First-principles data

Task: estimate the r2SCAN meta-GGA result for Li2SnF6 in P-31m.
Answer: Hill shear modulus 42.24 GPa, E_VRH 104.5 GPa, C11 110.6 GPa, C12 32.71 GPa and C13 46.42 GPa

Task: estimate the PET-OMAD-S (machine-learned potential) result for sodium fluoride in Fm-3m, no. 225 (same cell size and shape as AgF).
Answer: Hill shear modulus 20.56 GPa, E_VRH 48.07 GPa, C11 43.15 GPa, C12 14.73 GPa, C44 26.33 GPa and ν_VRH 0.169
Measurements on unstrained NaF (Fm-3m) find a shear modulus of 30.7 GPa and a C44 of 28.22 GPa. Measurements on unstrained NaF (NaCl structure, Fm-3m) find a Young's modulus of 76.99 GPa (polycrystal, 298 K, Voigt-Reuss-Hill average of single-crystal constants, from single-crystal elastic constants). Measurements on unstrained NaF (NaCl type, Fm-3m) find a C12 of 23.8 GPa (single crystal, 300 K, adiabatic). Measurements on unstrained NaF (cubic, Fm-3m) find a C11 of 97 GPa (single crystal, 298 K) and a Poisson's ratio of 0.24 (polycrystal, 293 K).